Formula & Space group & lab value & Method & Remark & Result \\
\hline
rhombohedral Cr₂S₃ & - & - & HSE06 hybrid DFT & - & narrowing of the HSE06 gap on aligning the spins 0.47 eV; HSE06 gap with parallel spins 0.87 eV \\
NaFe2O4 & Cm & - & r2SCAN meta-GGA & - & density 4.18 g/cm³; energy above competing phases 101 meV/atom; cohesive energy 4.66 eV/atom \\
tetragonal Li₂CrO₄ & I-42d, tetragonal & Li2CrO4 (R-3): formation enthalpy -1389 kJ/mol (298.15 K, National Bureau of Standards evaluation of thermochemical measurements) & r2SCAN meta-GGA & - & formation energy -2.13 eV/atom \\
Tl2O & P-3m1 & Tl2O (R-3m): formation enthalpy -44 kcal/mol (298 K) & vdW-DF-cx & - & formation energy -0.60 eV/atom \\
hexagonal KYbO₂ & P6₃/mmc, hexagonal & - & DFT-LDA & - & formation energy -2.74 eV/atom \\
orthorhombic NaOH·4H₂O & Amm2, orthorhombic & - & r2SCAN+rVV10 & - & density 1.42 g/cm³; energy above competing phases 55 meV/atom; cohesive energy 3.54 eV/atom \\
hexagonal Rb₂PaTaSe₆ & P6₃mc, hexagonal & - & DFT (PBEsol) & - & volume 30.5 Å³/atom \\
gamma-KNO₃ & - & volume 15.53 Å³/atom (298 K, diffraction) & DFT (PBE) & - & volume 16.7 Å³/atom \\
rhombohedral Lu₂Ni₃Ga & R-3m, rhombohedral & - & r2SCAN meta-GGA & - & net magnetic moment 0.00 μB/atom \\
monoclinic CaSbO₂Cl & P2₁/m, monoclinic & - & r2SCAN meta-GGA & - & density 3.99 g/cm³; energy above competing phases -48 meV/atom; cohesive energy 4.61 eV/atom \\
monoclinic Pr₃Si₂O₈Cl & C2/c, monoclinic & - & r2SCAN meta-GGA & 4f moments left out & net magnetic moment 0.00 μB/atom \\
monoclinic Na₃Mo₂Br₉ & Cm, monoclinic & - & r2SCAN+rVV10 & - & formation energy -1.18 eV/atom \\
tetragonal NiFeO(AsO₄) & P4₁22, tetragonal & - & r2SCAN+U & - & density 4.73 g/cm³ \\
tetragonal ordered Cs₀.₅Rb₀.₅H & P4/mmm, tetragonal & - & r2SCAN+rVV10 & - & volume 29.0 Å³/atom \\
antiperovskite Cr₃PtN & - & - & DFT (PBEsol) & - & net magnetic moment 0.18 μB/atom \\
trigonal Tl₂Cd₃Te₄ & P-3m1, trigonal & - & HSE06 hybrid DFT & - & calculated least direct gap 1.11 eV \\